Computed values

## HgGaSe2 (space group R-3m)
WC results
volume per atom: 21 Å³/atom

## Ga3BiSeTe5 (space group Cm)
HSE06 results
calculated band-gap energy: 0.5 eV

## C40 TaGe2, at 10 GPa
TM results
remark: doubtful: the cell isn't fully relaxed
volume per atom: 15 Å³/atom
experiment: TaGe2 (P6222) at ambient pressure: volume 15.79 Å³/atom (diffraction)

## Co2FeGa (space group P4/mmm)
BLYP results
volume per atom: 12 Å³/atom
experiment: Co2FeGa (Fm-3m): volume 11.80 Å³/atom (diffraction)

## Ca4NAsTe (space group Cmcm)
r²SCAN results
frequency of the lowest Γ-point optical mode (negative values denote imaginary frequencies): 45.12 cm⁻¹
average high-frequency dielectric constant: 7.011
long-wavelength index of refraction (isotropic average): 2.648

## CuAgHgSnSe2Te2 (space group C2)
PET-OMat-S (machine-learned potential) results
Voigt–Reuss–Hill shear modulus: 14.82 GPa
Young's modulus (Voigt–Reuss–Hill average): 39.86 GPa
maximum zone-centre vibrational frequency of the computational cell: 190.7 cm⁻¹
alloy formation enthalpy from the Fmm2 parent compounds Ag2HgSnSe2Te2 and Cu2HgSnSe2Te2: -2.150 meV/atom
Hill-averaged Poisson ratio: 0.345
longitudinal wave velocity of the polycrystalline aggregate: 3.165 km/s

## LiZrRhPb (space group F-43m)
PET-OMAD-S+D3(BJ) (machine-learned potential) results
frequency of the lowest Γ-point optical mode (negative values denote imaginary frequencies): 157.8 cm⁻¹

## SrCaSb (space group I4/mmm), at 2 GPa
HSE06 results
calculated min. direct gap: 0.660 eV

## α-TiPd, biaxial ε_∥ = +1.2%, (100) plane
r²SCAN results
electronic DOS in a window of about ±0.2 eV centered on the Fermi energy: 1.042 states/eV per atom
mean Fermi velocity ⟨v_F⟩: 3.139 10⁵ m/s
E(ε) − E(0): 2.678 meV/atom
mean in-plane stress σ_∥ (positive = tensile): 2.602 GPa

## AgHg2GaSe4 (space group I-42m)
LDA results
Voigt–Reuss–Hill shear modulus: 17.30 GPa
Young's modulus (Voigt–Reuss–Hill average): 47.44 GPa
elastic constant C11: 76.04 GPa
elastic constant C12: 55.43 GPa
elastic constant C13: 54.53 GPa
elastic constant C33: 72.18 GPa

## TaRuAs (space group F-43m)
r²SCAN results
bulk modulus: 207 GPa

## Fe6Al3V2Si (space group Cmmm)
r²SCAN results
V–neighbour distance averaged over the 8 closest atoms: 2.405 Å

## GaBP2 (space group P-4m2)
GGA-PBEsol results
frequency of the lowest Γ-point optical mode (negative values denote imaginary frequencies): 161.1 cm⁻¹
lattice thermal conductivity (κ_xx + κ_yy + κ_zz)/3 at 300 K: 79.17 W m⁻¹ K⁻¹
phonon thermal conductivity κ_ph in the plane normal to c at 300 K: 87.46 W m⁻¹ K⁻¹
κ_L along the c axis at 300 K: 62.60 W m⁻¹ K⁻¹
Tr(κ_L)/3 at 300 K with zero isotopic mass variance: 86.60 W m⁻¹ K⁻¹

## LuPt3B (space group P4mm)
GGA-PBEsol results
bulk modulus: 210 GPa

## OsGa3 (space group P4_2/mnm), biaxial ε_∥ = +1.2%, (001) plane
GGA-PBEsol results
volume per atom: 18 Å³/atom

## NaCl-type CdSe, biaxial ε_∥ = +1%, (001) plane
r²SCAN results
volume per atom: 23 Å³/atom
experiment: unstrained CdSe (P63mc): volume 28.05 Å³/atom (diffraction)

## AuSeO3 (space group P2_1/m)
HSE06 results
remark: doubtful: it includes the strain energy of another functional's geometry
E_f: 0.0 eV/atom

## ordered Ga0.5Al0.5As0.5P0.25Sb0.25 (space group P2)
GGA-PBEsol results
volume per atom: 24 Å³/atom

## BN (space group P-6m2), at 1.5 GPa
r2SCAN+rVV10 results
dilatation ΔV/V: -3.213 %

## Ti2Hf2CN3 (space group Imm2)
GGA-PBEsol results
volume per atom: 11 Å³/atom

## ordered Sn0.25Si0.75 (space group P-6m2)
r2SCAN+rVV10 results
electronic DOS in a window of about ±0.2 eV centered on the Fermi energy: 0.103 states/eV per atom

## HfPt2O6 (space group P-31m)
r²SCAN results
remark: doubtful
reciprocal of the direction-averaged inverse hole effective mass: 2.168 mₑ

## GaSiO3 (space group P-31m)
GGA-PBEsol results
bulk modulus: 147 GPa

## ordered Cd0.25Zn0.75S0.25Te0.75 (space group R3m)
r²SCAN results
E_f: -0.6 eV/atom